Calculated properties

Calculations on Mn3O2Sb2Sr2 (space group I4/mmm) (↑↓↑↓ spin stacking of (100) planes) with HSE06 hybrid DFT yield a largest spin moment on one atom of 4.479 μB. In experiments on Mn3O2Sb2Sr2 (I4/mmm), the ordered moment is 3.4 μB (for Mn, 4 K, neutron powder diffraction).
With SevenNet-l3i5 (machine-learned potential), we obtain for Bi2KTlZn2 (space group P-3m1) a shear modulus (Hill average) of 7.31 GPa, a Young's modulus (Hill average) of 19.28 GPa, an elastic constant C11 of 39.22 GPa, an elastic constant C12 of 23.44 GPa, an elastic constant C13 of 8.70 GPa and an elastic constant C33 of 18.62 GPa.
With r2SCAN meta-GGA, we obtain for WAu5 (space group P-62m) (+2.4% biaxial strain in the (0001) plane) a reflectance at 589 nm of 47.97 %, a refractive index at 589 nm of 3.830, an extinction coefficient at 589 nm of 2.473 and an extinction coefficient at 193 nm of 2.039.
Calculations on CoPtSi4 (space group R-3m) with DFT (PBEsol) yield a formation energy of -0.5 eV/atom.
Calculations on S4Te2Ti3 (space group P-3m1) with DFT-LDA (remark: doubtful: it includes the strain energy of another functional's geometry) yield a formation energy of -1.4 eV/atom.
Calculations on BaCuSi2 (space group Cmcm) with DFT-LDA (remark: doubtful: it includes the strain energy of another functional's geometry) yield a formation energy of -0.3 eV/atom.
Calculations on CaCu4O6Sr (space group P21/m) with SevenNet-l3i5 (machine-learned potential) yield a formation energy of -1.3 eV/atom.
With SCAN, we obtain for PbS2Se2W (space group P-3m1) (constrained to the SnWS2Se2 lattice) a density of states within about 0.2 eV of the Fermi level of 0.328 states/eV per atom.